Crystal; Space group; System; Method; Result; lab value
hexagonal AsP2Sr3; P-62m, no. 189; -; HSE06 hybrid DFT; formation energy -1.2 eV/atom; -
tetragonal Fe31Pd32Rh; I4/mmm, no. 139; -; r2SCAN meta-GGA; net magnetic moment 1.7 μB/atom; -
MgBeSn2P4; I-4; interstitial H; the study of a defect (r²SCAN, against HSE06's band edges); defect's formation energy in mid-gap, under the growth that favours it 1.50 eV; -
tetragonal niobium arsenide (105) surface; I41md, no. 109; -; GGA-PBEsol; surface energy 2.2 J/m2; -
pyrophanite (MnTiO3); R-3; -; r²SCANh; "largest atomic moment 4.14 μB; magnetisation 0.00 T; lead of parallel spins over the best other order -36 meV per magnetic atom"; ordered moment = 4.6 μB (for Mn, neutron diffraction)
rhombohedral CdGa4Sb4Se (11-23) surface; R3m, no. 160; -; r²SCAN+rVV10; surface energy 0.8 J/m2; -
tetragonal ordered AlSb0.5As0.5; I-42d, no. 122; -; r²SCAN+rVV10; volume 26 Å³/atom; -
triclinic Fe9O16Ti3; P-1, no. 2; -; r²SCAN+U; volume 11 Å³/atom; -
orthorhombic BaN8Si6; Imm2, no. 44; -; r2SCAN meta-GGA; "shear modulus 115 GPa; Young's modulus 282 GPa"; -
cubic Hf4N; Pm-3m, no. 221; -; r2SCAN meta-GGA; "shear modulus 85 GPa; Young's modulus 216 GPa"; -
hexagonal Ge2KO9V3; P63/mmc, no. 194; -; r²SCAN+U; bulk modulus 105 GPa; -
Ca3Ag2Cl8; R-3m; -; r2SCAN meta-GGA; calculated band gap 3.8 eV; -
triclinic Au3HoN20O56; P-1, no. 2; -; HSE06+D3; volume 13 Å³/atom; -
4H-BaRuO3; P63/mmc; -; r2SCAN meta-GGA; net magnetic moment 0.0 μB/atom; BaRuO3 (3C cubic perovskite, Pm-3m): saturation moment per atom = 0.16 μB
CuAu-ordered InAlAs2; P-4m2; -; the study of doping limits (r²SCAN+rVV10, against HSE06's band edges); "n-type doping limit below the conduction-band bottom -0.37 eV; p-type doping limit above the valence-band top -0.40 eV"; -
Hf3Tl; I4/mmm; (100) surface; r2SCAN meta-GGA; work function 4.0 eV; -